{"formula": "IrAuBe₂", "sg": "Fm3̄m, cubic", "case": "(2 1 0)-oriented surface", "xc": "PBE", "vacuum work function [eV]": 4.78}
{"formula": "Pm₂SnI₂", "sg": "R3̄m, rhombohedral", "xc": "optB86b-vdW", "V/N [A^3/atom]": 36.4}
{"formula": "Pa₂Ni₆Ir₂P", "sg": "Amm2, orthorhombic", "case": "(0 1 0)-oriented surface", "xc": "RPBE", "RPBE ΔE_ads(*N) [eV]": -1.11}
{"formula": "MgCu2-type CeOs₂", "case": "(1 1 1)-oriented surface", "xc": "PBE", "vacuum work function [eV]": 2.74}
{"formula": "NaBaThF₇", "sg": "P2₁/m, monoclinic", "xc": "r²SCAN+U, at the ground state's structure", "estimated depth of the Eu²⁺ 5d level below the conduction band minimum [eV]": 0.21}
{"formula": "W₂CoB₂", "sg": "Immm, orthorhombic", "xc": "r2SCAN", "crystal density [g cm⁻³]": 14.65, "formation energy with respect to competing phases [meV/atom]": -17, "cohesive energy E_c [eV per atom]": 7.03, "electronic DOS g(E_F) [per eV per atom]": 0.47}
{"formula": "KIO₃", "sg": "P2₁3, cubic", "xc": "r²SCAN+rVV10", "V/N [A^3/atom]": 19.1, "lab value": "KIO3 (P1): volume = 17.76 Å³/atom (diffraction)"}
{"formula": "SnS, doped with 10^18.56 cm⁻³ Na, grown at 300 °C with anion share 1", "xc": "HSE (33% exact exchange) defect energies in mass action", "remark": "an upper limit", "log₁₀ of the concentration of compensating charges in cm⁻³": 12}
{"formula": "Ta₂SiAs₂", "sg": "I4̄m2, tetragonal", "xc": "r2SCAN", "net spin moment [μB per atom]": 0.00}
{"formula": "La₂Pt₂In", "sg": "P4/mbm, tetragonal", "case": "(2 0 1)-oriented surface", "xc": "r2SCAN", "molecular CH₄ adsorption energy (DFT, r2SCAN) [eV]": -0.19, "CH₄ dissociated-state energy with the fragments next to each other (r2SCAN meta-GGA) [eV]": 0.31}
{"formula": "LaScMg2", "sg": "Fm-3m", "xc": "r2SCAN", "crystal density [g cm⁻³]": 3.54, "formation energy with respect to competing phases [meV/atom]": 47, "cohesive energy E_c [eV per atom]": 2.91, "electronic DOS g(E_F) [per eV per atom]": 1.13}
{"formula": "HO-Si(NH)-O-Si-SH dimer structure (ε = +0.5%)", "xc": "PBE", "strain plus steric repulsion energy [eV per dimer]": 0.61, "ionization energy [eV]": 4.88}
{"formula": "CaBe2P2", "sg": "P-3m1", "xc": "r2SCAN", "crystal density [g cm⁻³]": 2.49, "formation energy with respect to competing phases [meV/atom]": -120, "cohesive energy E_c [eV per atom]": 4.15}
{"formula": "Th₂₁As₄O₃₆", "sg": "P6̄, hexagonal", "case": "yttrium substituting for thorium (Y_Th)", "xc": "the study of a defect (r²SCAN, against HSE06's band edges)", "formation energy of the defect with the Fermi level at mid-gap, under growth conditions that favour it [eV]": 0.38, "peak position of the acceptor luminescence band [eV]": 0.30, "classical barrier for nonradiative carrier capture [eV]": 0.03}
{"formula": "BaIr₂P₂", "sg": "I4/mmm, tetragonal", "case": "(0 0 1)-oriented surface", "xc": "PBE", "γ_surf [J m⁻²]": 0.55}
{"formula": "KSi₂(NH)(NH₂)N₂", "sg": "P2₁, monoclinic", "xc": "r²SCAN+rVV10", "crystal density [g cm⁻³]": 2.43, "formation energy with respect to competing phases [meV/atom]": 26, "cohesive energy E_c [eV per atom]": 4.52}
{"formula": "Li₂BeO₂", "sg": "I4̄2d, tetragonal", "xc": "r2SCAN", "V/N [A^3/atom]": 7.3}
{"formula": "Y₃NiGa", "sg": "C2/m, monoclinic", "xc": "r2SCAN", "crystal density [g cm⁻³]": 5.40, "formation energy with respect to competing phases [meV/atom]": 42, "cohesive energy E_c [eV per atom]": 4.41, "electronic DOS g(E_F) [per eV per atom]": 0.68}
{"formula": "CaRh₂Ge₂", "sg": "I4/mmm, tetragonal", "case": "(0 0 1)-oriented surface, a different cut", "xc": "r2SCAN", "γ_surf [J m⁻²]": 1.06}
{"formula": "zinc-doped GaSb with a dopant concentration of 10^20.37 cm⁻³, annealed at 400 °C after growth at 700 °C, an anion share of 1 and a hydrogen partial pressure of 10^−1 bar", "xc": "VASP (PBEsol)", "log10 p (cm^-3)": 20.37, "acceptor level E_A [eV]": 0.0105, "chemical-potential supersaturation [eV]": -0.377}
{"formula": "ErCo₄B₄", "sg": "P4₂/nmc, tetragonal", "xc": "r2SCAN", "V/N [A^3/atom]": 9.5}
{"formula": "ErRh₃B₂", "sg": "P6/mmm, hexagonal", "xc": "r2SCAN", "V/N [A^3/atom]": 12.9, "lab value": "ErRh3B2 (C2/m): volume = 12.85 Å³/atom (diffraction)"}
{"formula": "Na₄V₂O₇", "sg": "C2/c, monoclinic", "xc": "r2SCAN", "crystal density [g cm⁻³]": 2.64, "formation energy with respect to competing phases [meV/atom]": 15, "cohesive energy E_c [eV per atom]": 4.97}
{"formula": "Ba3LaBi2", "sg": "Immm", "case": "(101) surface", "xc": "PBE", "vacuum work function [eV]": 2.23}